First-principles data

When rhombohedral CsIF6 in #148 is calculated with PET-MAD-S 1.6 (machine-learned potential), the elastic stiffness constant C44 is 4.67 GPa, the isotropic Poisson ratio (VRH) is 0.242, the longitudinal wave velocity of the polycrystalline aggregate is 2.476 km s⁻¹, the isotropic aggregate VS is 1.444 km s⁻¹ and the Debye temperature from elastic constants is 179.4 K.

We ran WC on rhombohedral MoAg in #166 and found that its formation energy from the elements is 0.5 eV atom⁻¹.

We ran r2SCAN on rhombohedral ordered MoSn0.5Ge0.5 in #160 and found that its formation energy from the elements is 0.3 eV atom⁻¹.

When YZnIn in P-6m2 is calculated with r2SCAN, the density of states within about 0.2 eV of the Fermi energy is 0.571 states/eV per atom, the average electron speed at the Fermi level is 5.675 10⁵ m/s and the total-energy difference E − E_C2/m is -2.32 meV per atom.

We ran HSE06 on YAlO2S in P4mm (-1.2% biaxial strain in the (001) plane) and found that its unit-cell parameter a is 3.599 Å, its c is 5.509 Å, its D_calc is 4.188 g/cm³, its mean NN distance is 2.035 Å, its minimum distance from Al to its nearest neighbors is 1.878 Å and its maximum first-shell Al–neighbour separation r_max is 1.878 Å.

We ran HSE06 on cubic MgMnRhPt in #216 and found that its bulk modulus B is 146 GPa.

We ran r2SCAN on β-MoGe2 in #139 (+0.8% uniaxial strain along [110]) and found that its average strain perpendicular to the loading direction is -0.110 %.

When RbZnCO3F in P-6m2 is calculated with PBEsol, the formation energy from the elements is -1.7 eV atom⁻¹.

When cubic Co2MnGa in #221 is calculated with PBEsol, the magnetic moment per atom is 1.0 μB per atom. Experiment gives Co2MnGa (L21 full Heusler (Cu2MnAl type), Fm-3m) a saturation moment per atom of 1.012 μB (magnetometry).

We ran r2SCAN on tetragonal Pb2VO4 in #139 (on the lattice of Ba2VO4) and found that its maximum atom-resolved spin moment is 0.853 Bohr magnetons.

When trigonal ordered AlTe0.5Se0.5 in #164 is calculated with HSE06+D3(BJ), the calculated smallest direct gap is 2.194 eV.

We ran rVV10 on orthorhombic ordered ZrS1.5Se0.5 in #42 (at 12 GPa) and found that its volume is 18 Å3/atom.